DFT results

We ran DFT (LDA) on BClBrI (P21/m) and found that its electron band mass is 3.64 mₑ.
We ran DFT-HSE06 on Co4Sn (R-3m) and found that its magnetization M is 1.75 μ_B/atom.
When hexagonal MgZnSe₂ (P6̄m2) is calculated with DFT-PBEsol, the volume per atom is 23.2 A^3/atom.
We ran DFT-PBEsol on monoclinic Hg₂SnBi₅ (Cm) and found that its formation enthalpy is 0.05 eV per atom.
When Fe7Al2 (P-3m1) (at 5 GPa) is calculated with PET-OMat-S (machine-learned potential), the volume per atom is 11.4 A^3/atom.
When Cd2Al2S2Se3 (P-3m1) is calculated with r2SCAN+D3(BJ), the formation enthalpy is -0.93 eV per atom.
In experiments on unstrained C2H2N4O12 (P21/c), the volume is 11.43 Å³/atom (173 K, diffraction). We ran rVV10 on monoclinic C₂H₂N₄O₁₂ (P2₁/c) (-1.2% isotropic strain within the (010) plane) and found that its volume per atom is 11.1 A^3/atom.
When YAu4Li2 (I4/mmm) is calculated with DFT-r2SCAN, the power reflection coefficient at 589 nm is 50.96 %, the refractive index at 589 nm is 2.562, the k (589 nm) is 2.865, the refractive index at 193 nm is 1.085 and the k (193 nm) is 1.807.
We ran DFT-PBEsol on orthorhombic TiPt₃Au₂ (Cmmm) and found that its mean density of states in a window of roughly ±0.2 eV centred on E_F is 0.481 states/eV per atom, its Hill-averaged shear modulus G_H is 79.72 GPa, its Young's modulus E in the Hill approximation is 214.3 GPa, its Poisson's ratio (Hill) is 0.344, its speed of sound (longitudinal, polycrystalline) is 4.282 km/s and its transverse sound velocity v_t of the polycrystalline aggregate is 2.087 km/s.
We ran DFT-HSE06 on trigonal Yb₂O₂S (P3̄m1) (pressure: 12 GPa) (remark: doubtful: two programs disagree under PBEsol; 4f levels left out) and found that its computed E_g is 4.35 eV.
We ran PET-OMAD-S (machine-learned potential) on monoclinic Rb₃KHg₂Pb₂ (Pm) and found that its Hill-averaged shear modulus G_H is 5.71 GPa, its Young's modulus E in the Hill approximation is 14.53 GPa, its Poisson's ratio (Hill) is 0.271, its speed of sound (longitudinal, polycrystalline) is 1.790 km/s, its transverse sound velocity v_t of the polycrystalline aggregate is 1.003 km/s and its Debye temperature (elastic) is 96.70 K.
When rhombohedral Y₆NbSe₁₂ (R3̄) is calculated with MACE-MPA-0 (machine-learned potential), the formation enthalpy is -1.53 eV per atom.
When La2CuAu3Pb4 (P-4m2) is calculated with DFT (LDA) (remark: doubtful), the mean density of states in a window of roughly ±0.2 eV centred on E_F is 0.384 states/eV per atom.
We ran HSE06+D3 on tetragonal CSe₂ (P4₂/mnm) (remark: doubtful) and found that its hole effective mass m_h* harmonically averaged over directions is 0.908 mₑ.
When orthorhombic VRh (Pmma) is calculated with DFT-r2SCAN, the B_0 is 251 GPa.
When orthorhombic NbSi (Cmmm) is calculated with optB88-vdW, the mean density of states in a window of roughly ±0.4 eV centred on E_F is 0.535 states/eV per atom.
We ran DFT-PBEsol on orthorhombic TaCo₆Al₅ (Cmmm) and found that its mean density of states in a window of roughly ±0.4 eV centred on E_F is 0.569 states/eV per atom, its spin polarisation in the vicinity of the Fermi level is 20.99 % and its largest local magnetic moment (spin contribution) is 0.410 μ_B.
We ran HISS on blue gold (AuIn₂) (remark: doubtful: the k-mesh, or the interpolation on it, may be too coarse) and found that its mean density of states in a window of roughly ±0.2 eV centred on E_F is 0.288 states/eV per atom and its mean carrier speed at the Fermi energy is 14.29 10⁵ m/s.
When RhPt8 (I4/mmm) is calculated with WC, the mean density of states in a window of roughly ±0.2 eV centred on E_F is 1.882 states/eV per atom.
We ran SCAN+rVV10 on orthorhombic Ga₂S₂ClI (Pmm2) and found that its electron band mass is 0.87 mₑ.
When WCo4Rh4 (Cm) (+2% biaxial strain in the (100) plane) is calculated with DFT-PBEsol, the a-axis lattice constant is 11.12 angstrom, the b-axis lattice constant is 3.705 angstrom, the c is 7.962 angstrom, the mass density is 12.06 g/cm³, the average nearest-neighbor distance ⟨d_NN⟩ is 2.560 angstrom and the smallest first-neighbour distance of rhodium is 2.547 angstrom.
We ran MACE-MPA-0 (machine-learned potential) on tetragonal Mn₄WIn₃ (P4/mmm) and found that its Hill-averaged shear modulus G_H is 41.46 GPa, its Young's modulus E in the Hill approximation is 107.5 GPa, its c11 is 144.5 GPa, its c12 is 69.77 GPa, its c13 is 74.15 GPa and its c33 is 90.82 GPa.
We ran SevenNet-l3i5 (machine-learned potential) on trigonal BaTiSe₃ (P3m1) and found that its formation enthalpy is -1.22 eV per atom.
When triclinic ReWCr₁₀ (P1̄) is calculated with PET-OMat-S (machine-learned potential), the formation enthalpy is 0.03 eV per atom.